Simulation summary

1. C4H8Cl2CuN2O4 [C2/c]: r2SCAN+rVV10 average Bader charge of N -0.71 e, average Bader charge of H 0.42 e, average Bader charge of Cu 1.18 e, average Bader charge of C 0.48 e, average Bader charge of O -0.94 e, average Bader charge of Cl -0.65 e
2. Pd2Pt5Al [I4/mmm]: r²SCAN G 72.7 GPa, Young's modulus E 198 GPa, Poisson's ratio 0.36, ρ 16.9 g cm⁻³, inverse volume compressibility 234 GPa, universal anisotropy index A^U 0.46
3. La8Sn2Ge [C2/m, no. 12]: r²SCAN dNN(La–Ge) 3.04 Å, dNN(La–Sn) 3.35 Å
4. Li6NBr3 [Fm-3m, no. 225]: r²SCAN E_form -1.18 eV atom⁻¹
5. Ag3(AsF6)F2 [C222]: r2SCAN+rVV10 ρ 4.86 g cm⁻³
6. CsTe2O6 [Fd-3m, no. 227]: r²SCAN V/N 15.8 Å³/atom; vs experiment: volume 15.27 Å³/atom (233 K, diffraction)
7. Cs3Ca2PaS6 [C2/m, no. 12]: r2SCAN+rVV10 mean energy of the filled sulfur 3p states measured from the valence band edge -1.03 eV
8. Ca2NiZn [R3m, no. 160]: r2SCAN+rVV10 interband ε2 at 3 eV 4.5, interband ε2 at 5 eV 2.2